DFT results

Within r2SCAN, zinc(II) selenide (ZnSe) (Fm-3m, No. 225) is found to have a volume of 18.8 Å^3/atom. In the lab, ZnSe (F-43m) shows a volume of 22.55 Å³/atom (diffraction).
PdV (P4/mmm, No. 123) was studied in PBEsol, where its θ_D^el equals 463.0 K.
ScSeCl7 (P1, No. 1) was studied in rev-vdW-DF2, where its ΔE_f equals -1.22 eV atom⁻¹.
Within MS-PBEl, TiVSn2S8 (P2/m) (remark: doubtful: it includes the strain energy of another functional's geometry) is found to have a ΔE_f of -0.62 eV atom⁻¹.
PtFeCa2O6 (R-3, No. 148) was studied in SevenNet-0 (machine-learned potential) (remark: without LO-TO splitting), where its highest Γ-point phonon frequency equals 648 cm⁻¹.
Within BEEF-vdW, La4AuAg2In (R-3m) is found to have a volume of 29.1 Å^3/atom.
Within PBEsol, Pb2LiNaCl6 (R3, No. 146) (same cell size and shape as NaLiSn2Cl6) is found to have an average nearest-neighbor distance of 2.649 Å and a d_avg (Pb site to first-shell neighbours) of 2.864 Å.
Within optB86b-vdW, TiSi3O8 (P2/m, No. 10) (+0.5% (001) biaxial strain) is found to have a theoretical VBM–CBM gap of 1.17 eV.
MoTaN (P4/nmm, No. 129) was studied in r2SCAN, where its optical constant n at 589 nm equals 3.622 and its optical constant n at 193 nm equals 1.584.
Within PBEsol, Li2Ba7Cd2P12O40 (P-1) is found to have a volume of 14.2 Å^3/atom.
Within r2SCAN, Ag2MgGeSe4 (P1, No. 1) is found to have a density ρ of 5.047 g/cm3, an average nearest-neighbor distance of 2.462 Å, an a-axis lattice constant of 7.217 Å, a lattice parameter b of 7.253 Å and a c of 8.374 Å.
Within HSE06, Pd3Ir2Co (R32, No. 155) (remark: doubtful: the cell isn't fully relaxed) is found to have a total magnetic moment per atom of 0.98 μB/atom.